First-principles data

## cubic diamond (C)
DFT (PBEsol) results
remark: without LO-TO splitting
highest Γ-point phonon frequency: 1306 cm^-1
measured: highest zone-centre phonon = 1332 cm⁻¹ (diamond, single crystal, T2g, Raman)

## rutile GeO2 (P42/mnm, no. 136)
DFT (PBE) results
lattice constant a: 4.486 Å
cell parameter along the c axis: 2.908 Å
density: 5.937 g/cm³
avg. NN distance rNN: 1.901 Å
measured: a = 4.395, c = 2.86 Å (X-ray diffraction), density = 6.239 g/cm³ (tetragonal, 298 K)

## GeI2 (P42/mnm), on the lattice of SnI2
hybrid DFT (HSE06) results
computed min. direct gap: 2.171 eV
measured: unstrained GeI2 (P-3m1): band gap = 2.59 eV (optical measurement)

## SbMoN (P4/nmm, no. 129)
DFT (PBEsol) results
remark: doubtful
ρ × λ parallel to the c axis: 169.2 10⁻¹⁶ Ω m²

## HgKSb (P63/mmc, no. 194)
PET-MAD-S 1.6+D3(BJ) (machine-learned potential) results
volume per atom: 33 Å^3/atom

## MgNaAs (P4/nmm, no. 129), (001) in-plane biaxial strain of -1.5%
GW (G₀W₀@PBE) results
computed band gap Eg: 1.7 eV

## ZnCa3F8 (Cmmm, no. 65), (100)-plane biaxial strain: -3.6%, cell clamped out of plane
DFT (PBEsol) results
conduction-band effective mass: 0.58 m0

## rock-salt TiC, external pressure of 5 GPa
PET-MAD-S 1.6 (machine-learned potential) results
volume per atom: 10 Å^3/atom
measured: TiC (Fm-3m) at ambient pressure: volume = 10.13 Å³/atom (diffraction)

## rock-salt TiN (Fm-3m), -1.5% biaxial strain in the (110) plane
DFT (PBE) results
remark: without LO-TO splitting
highest Γ-point phonon frequency: 551 cm^-1

## Sn2MoSe6 (C2/m, no. 12)
DFT (LDA) results
computed band gap Eg: 0.0 eV

## Cd4SeS3 (Pm-3m, no. 221)
DFT (PBEsol) results
remark: doubtful
DOS within ~0.2 eV of EF: 0.087 states/eV per atom

## Si2GeO6 (C222, no. 21)
SevenNet-l3i5 (machine-learned potential) results
volume per atom: 15 Å^3/atom

## B2 CoFe (Pm-3m)
MS2 results
DOS within ~0.2 eV of EF: 0.467 states/eV per atom
average Fermi velocity: 4.936 10⁵ m/s
spin polarization near EF: -35.12 %
largest on-site spin moment: 2.974 Bohr magnetons
measured: ordered moment = 3.05 μB (ordered CsCl type, for Fe, approximate)

## Li2Na2TeSe (R3m, no. 160)
DFT (PBE) results
heat of formation: -1.0 eV per atom

## stannite Cu2HgGeS4 (I-42m), +0.75% biaxial strain in the (001) plane
DFT (PBEsol) results
energy difference ΔE with respect to the unstrained lattice: 0.545 meV atom⁻¹
mean in-plane normal stress in the tension-positive convention: 0.606 GPa

## Li2FeCoP2 (P-4m2)
WC results
volume per atom: 13 Å^3/atom